| Crystal | Space group | System | Method | Remark | Result | observed |
|---|---|---|---|---|---|---|
| AlCu<sub>2</sub>InS<sub>4</sub> | #82 | -1% biaxial strain in the (001) plane | PET-OMat-S (machine-learned potential) | - | volume 20 Å³ per atom | - |
| GePd<sub>4</sub>Si | #12 | at 6 GPa | GGA-PBEsol | - | volume 15 Å³ per atom | - |
| LaSc | P4/mmm | -2% biaxial strain in the (001) plane | optB88-vdW | - | density of states within about 0.2 eV of the Fermi level 1.155 states/eV per atom; mean Fermi velocity 3.773 10⁵ m/s; energy relative to the unstrained cell 2.936 meV/atom; mean in-plane stress, positive in tension -0.788 GPa | - |
| Co<sub>6</sub>TaW | #225 | - | MACE-MPA-0 (machine-learned potential) | - | energy of formation -0.1 eV per atom | - |
| AgCl<sub>6</sub>CsKSc | #216 | - | optB88-vdW | doubtful | mean electron mass 2.89 electron masses | - |
| BaO<sub>6</sub>PbSn<sub>2</sub> | #25 | +1% biaxial strain in the (100) plane | GGA-PBE | - | longest distance from Ba to its first shell of neighbours 3.122 Å; strain normal to the (100) plane -0.616 % | - |
| CdMg<sub>3</sub>O<sub>4</sub> | #221 | +1% biaxial strain in the (001) plane | HSE06@PBE | - | theoretical smallest direct gap 4.638 eV | - |
| NaRuO2 | R-3m | -4.5% uniaxial strain along [0001], other dimensions held | GGA-PBE | - | largest spin moment on one atom 0.828 μB; energy relative to the unstrained cell 13.36 meV/atom; uniaxial stress, positive in tension -8.277 GPa | - |
| MnRh | #221 | -2% biaxial strain in the (001) plane | GGA-PBEsol | - | density of states within about 0.2 eV of the Fermi level 0.788 states/eV per atom; spin polarisation near the Fermi level 74.27 %; largest spin moment on one atom 3.350 μB; energy relative to the unstrained cell 8.954 meV/atom; mean in-plane stress, positive in tension -5.248 GPa | unstrained MnRh (tetragonal CuAu (L1_0) type, P4/mmm): ordered moment = 2.3 μB (for Mn, 77 K, neutron diffraction) |
| Bi2 Mn1 Y1 | I4/mmm | - | MACE-MPA-0 (machine-learned potential) | - | volume 26 Å³ per atom | - |
| LiScO2 | I41/amd | - | vdW-DF | - | mean electron mass 0.79 electron masses | - |
| h-BN | #194 | +3% uniaxial strain along [0001] | r²SCAN+rVV10 | - | lattice constant a 2.502 Å; lattice constant c 6.728 Å; density 2.260 g/cm³; mean distance to the nearest neighbour 1.444 Å; shortest distance from B to its first shell of neighbours 1.444 Å; longest distance from B to its first shell of neighbours 1.444 Å | unstrained BN (hexagonal layered, AA' stacking, P63/mmc): a = 2.507, c = 6.671 Å (300 K, synchrotron powder XRD); unstrained BN (hexagonal, P63/mmc): density = 2.28 g/cm³ |